Calculated properties

At the PBE+U level, monoclinic Co1 Cu3 O6 V2 (space group C2, #5) shows a highest spin magnetic moment among all atomic sites of 2.700 μ_B.
At the SCAN level, Mn2OS (space group R-3m) shows a highest spin magnetic moment among all atomic sites of 4.340 μ_B.
According to r²SCAN, V9Ag3O16 (space group P-4m2) has a highest spin magnetic moment among all atomic sites of 1.910 μ_B.
At the GGA-PBEsol level, rhombohedral Bi2 Fe1 O6 Sc1 (space group R3, #146) (+1% (0001) biaxial strain) shows a highest spin magnetic moment among all atomic sites of 3.938 μ_B, an elastic strain energy of 2.104 meV atom⁻¹ and a mean in-plane stress (negative in compression) of 2.826 GPa.
According to GGA-PBEsol, rhombohedral As2 Fe1 La1 O6 (space group R3m, #160) has a highest spin magnetic moment among all atomic sites of 3.945 μ_B.
At the LAK level, orthorhombic Cu1 Ni1 (space group Fdd2, #43) shows a highest spin magnetic moment among all atomic sites of 0.623 μ_B.
At the GGA-PBE level, LuCoGe3 (space group Cmmm) shows a highest spin magnetic moment among all atomic sites of 0.000 μ_B.
According to PBE+U, tetragonal O4 Ti1 V1 (space group P4̄2₁m, #113) (+1.5% (001) biaxial strain) has a highest spin magnetic moment among all atomic sites of 0.998 μ_B.
At the PBE+U level, tetragonal Cr1 F7 K1 Rb2 (space group P4/mbm, #127) shows a highest spin magnetic moment among all atomic sites of 2.000 μ_B.
At the mBJ level, orthorhombic Se1 V1 (space group Cmcm, #63) shows a highest spin magnetic moment among all atomic sites of 2.279 μ_B.
According to GGA-PBE, orthorhombic Fe2 P2 Si1 Zr3 (space group Cmcm, #63) has a highest spin magnetic moment among all atomic sites of 0.020 μ_B.
At the PBE+U level, rhombohedral F8 Ni3 Pd1 (space group R3̄, #148) shows a highest spin magnetic moment among all atomic sites of 1.840 μ_B.
At the HSE06@PBE level, rhombohedral Ba1 La1 O6 Ru1 Sr1 (space group R3, #146) (-4.5% (0001) biaxial strain) shows a highest spin magnetic moment among all atomic sites of 1.990 μ_B.
According to GGA-PBE, MnP-type FeAs has a highest spin magnetic moment among all atomic sites of 0.936 μ_B. Measurements on it find an ordered moment of 0.51 μB (MnP type, for Fe, double helix).
At the r²SCAN level, Ag2InCrF7 (space group Imma) shows a highest spin magnetic moment among all atomic sites of 3.560 μ_B.
At the GGA-PBEsol level, corundum V2O3 (space group R-3c) (+3% shear strain between [11-20] and [1-100]) shows a highest spin magnetic moment among all atomic sites of 1.016 μ_B, an elastic strain energy of 2.680 meV atom⁻¹ and a shearing stress (τ) of 3.012 GPa. Experiment gives unstrained V2O3 (R-3c) an ordered moment of 1.2 μB (for V).
At the r²SCAN level, tetragonal Mn1 O2 (space group P4₂nm, #102) (at p = 12 GPa) shows a highest spin magnetic moment among all atomic sites of 2.338 μ_B. Experimentally, Mn1 O2 (P42/mnm) at ambient pressure has an ordered moment of 2.34 μB (for Mn).
At the GGA-PBE level, trigonal Co2 Mg1 O3 (space group P3m1, #156) shows a highest spin magnetic moment among all atomic sites of 2.547 μ_B.
According to PBE+U, monoclinic F7 Li1 Mn3 (space group C2/c, #15) has a highest spin magnetic moment among all atomic sites of 4.670 μ_B.
According to r²SCAN, MnNiV4O12 (space group C2) has a highest spin magnetic moment among all atomic sites of 4.430 μ_B.
At the GGA-PBEsol level, orthorhombic F4 Mn1 Ni1 (space group Cmmm, #65) (+1.5% (100) biaxial strain) shows a highest spin magnetic moment among all atomic sites of 4.426 μ_B, an elastic strain energy of 3.521 meV atom⁻¹ and a mean in-plane stress (negative in compression) of 3.675 GPa.
At the GGA-PBEsol level, orthorhombic Cl2 Fe1 (space group Pnn2, #34) shows a highest spin magnetic moment among all atomic sites of 3.273 μ_B. In experiments on Cl2 Fe1 (hexagonal, R-3m), the ordered moment is 4.4 μB (for Fe, neutron diffraction).
At the PBE0 level, Ba2LaRuO6 (space group C2/m) shows a highest spin magnetic moment among all atomic sites of 1.718 μ_B. Measurements on it find an ordered moment of 1.96 μB (for Ru, give or take 0.1, by neutron diffraction).
According to r²SCAN, orthorhombic Ca2 Mn2 O5 (space group Pbam, #55) (remark: not the ground state; doubtful) has a highest spin magnetic moment among all atomic sites of 3.140 μ_B.
According to PBE+U, hexagonal In1 O9 Sc2 V3 (space group P6₃cm, #185) has a highest spin magnetic moment among all atomic sites of 1.840 μ_B.
At the revPBE level, tetragonal Ca2 Mn1 O6 Ti1 (space group P4/mmm, #123) (at p = 12 GPa) (remark: not the ground state) shows a highest spin magnetic moment among all atomic sites of 2.216 μ_B.
At the BLYP level, orthorhombic C1 N7 Ti4 V4 (space group Amm2, #38) (remark: doubtful) shows a highest spin magnetic moment among all atomic sites of 0.763 μ_B.
According to GGA-PBE, trigonal As2 Cd3 I2 Mn1 (space group P3m1, #156) ([11̄00] axis strained uniaxially by +2%) has a highest spin magnetic moment among all atomic sites of 4.114 μ_B.
According to GGA-PBEsol, trigonal Mn2 Se1 Te1 (space group P3m1, #156) has a highest spin magnetic moment among all atomic sites of 4.337 μ_B.
According to r²SCAN, tetragonal F6 Fe1 Na1 Pd1 (space group P4₂nm, #102) has a highest spin magnetic moment among all atomic sites of 4.240 μ_B.
At the LDA (VWN)+U level, monoclinic Br2 Cl2 Mn1 Ni1 (space group C2/m, #12) shows a highest spin magnetic moment among all atomic sites of 4.594 μ_B.
At the GGA-PBE level, tetragonal Mn1 O6 Sr2 Ti1 (space group P4/mmm, #123) (remark: not the ground state) shows a highest spin magnetic moment among all atomic sites of 2.455 μ_B.